DFT results

low cristobalite (silicon(IV) oxide), -1.5% axial strain along [001] at fixed cross-section by GLLB-SC -> calculated minimum direct band gap 9.721 eV [experimental value: unstrained SiO2 (P42/mnm): optical gap = 8.75 eV (single crystal, 290 K, optical absorption threshold)]
rutile tin(IV) oxide (P42/mnm) by DFT (PBEsol) -> calculated minimum direct band gap 0.876 eV [experimental value: band gap = 3.5 eV (rutile)]
InCl (Cmcm), +2.4% uniaxial strain along [010] by DFT-LDA -> calculated minimum direct band gap 1.089 eV
Mg2Cd2Se3Te (Cm), (001) in-plane biaxial strain of +2.4% by LAK -> calculated minimum direct band gap 1.673 eV
AlAs (aluminium arsenide), +1.6% equibiaxial strain in (110), other strain components zero by RPBE -> calculated minimum direct band gap 1.434 eV [experimental value: unstrained AlAs (cubic, F-43m): smallest direct gap = 2.95 eV]
ScTaO4 (scandium orthotantalate) (P-4m2) by HSE06 hybrid DFT -> calculated minimum direct band gap 4.363 eV
LaY5Al2O12 (Cm), shear strain of +1.12% between the [001] and [010] directions by r2SCAN meta-GGA -> calculated minimum direct band gap 5.168 eV
SrPbZr2O6 (Pmm2) by DFT (PBE) -> calculated minimum direct band gap 3.365 eV
β-Ge3N4 (P63/m) by PBE0@PBE -> calculated minimum direct band gap 4.370 eV
GaAlBi2 (P-4m2), with the lattice vectors of GaAlSb2 by PBE0 -> calculated minimum direct band gap 0.408 eV
Zr2P2ClBr, ultrathin sheet, +1% in-plane biaxial strain by optB88-vdW -> calculated minimum direct band gap 1.023 eV
YGa2N3 (Immm) by HSE06 hybrid DFT -> calculated minimum direct band gap 2.159 eV
CaCdF4 (P4/mmm) by HSE06@PBE -> calculated minimum direct band gap 6.298 eV
Zn3SSe2 (Cmc21), -4.5% biaxial strain in the (100) plane, other dimensions held by GLLB-SC -> calculated minimum direct band gap 3.249 eV
alpha-rhombohedral elemental boron, (10-10) in-plane biaxial strain of -2.4% by GW (G₀W₀@PBE) -> calculated minimum direct band gap 2.229 eV [experimental value: B (amorphous): smallest direct gap = 1.38 eV (film, from spectral dependence of imaginary permittivity, optical constants)]
HfZrS4, sheet, +3% biaxial strain in its plane by PBE0@PBE -> calculated minimum direct band gap 3.285 eV
Ba2HfZrO6 (P4/mmm) by GLLB-SC -> calculated minimum direct band gap 6.455 eV
ScInAlN3 (Cm), -3.6% equibiaxial strain in (001), other strain components zero by r2SCAN+rVV10 -> calculated minimum direct band gap 2.162 eV
Tl3Br2I (P-6m2), +1% uniaxial strain along [0001] by DFT (PBE) -> calculated minimum direct band gap 1.760 eV
Ga4TeSe2S (P3m1) by PBE+D3(BJ) -> calculated minimum direct band gap 0.383 eV
HgMg3S2Se2 (P3m1) by HSE06@PBE -> calculated minimum direct band gap 2.099 eV
TiSi2O6 (C2) by rev-vdW-DF2 -> calculated minimum direct band gap 4.361 eV
Ga2Al3P5 (I-4m2) by RPBE -> calculated minimum direct band gap 1.728 eV
CuAu-ordered GaAlAs2, uniaxial [001] strain of -1% by PW91 -> calculated minimum direct band gap 1.164 eV
Na2TaNbO6 (P4/mmm), -3% biaxial strain in the (001) plane by PBE0@PBE -> calculated minimum direct band gap 4.728 eV
In2AlGaO6 (R3), +2.4% equibiaxial strain in (0001), other strain components zero by PBE+D3 -> calculated minimum direct band gap 1.925 eV
AlBN2 (Pmm2) by r2SCAN+D3(BJ) -> calculated minimum direct band gap 2.924 eV
CaSnF2I2, ultrathin sheet by DFT (PBEsol) -> calculated minimum direct band gap 2.431 eV
SnSiGe2 (I-42d), +2% uniaxial strain along [001] by B3PW91 -> calculated minimum direct band gap 0.974 eV
HfTiZr2O8 (I-42m) by HSEsol -> calculated minimum direct band gap 5.181 eV
HgZnS2 (P3m1), +0.8% uniaxial strain along [0001] by PW91 -> calculated minimum direct band gap 0.623 eV
rock-salt lithium iodide by r2SCAN meta-GGA -> calculated minimum direct band gap 5.233 eV [experimental value: band gap = 6.1 eV (rock salt, mostly low-temperature values)]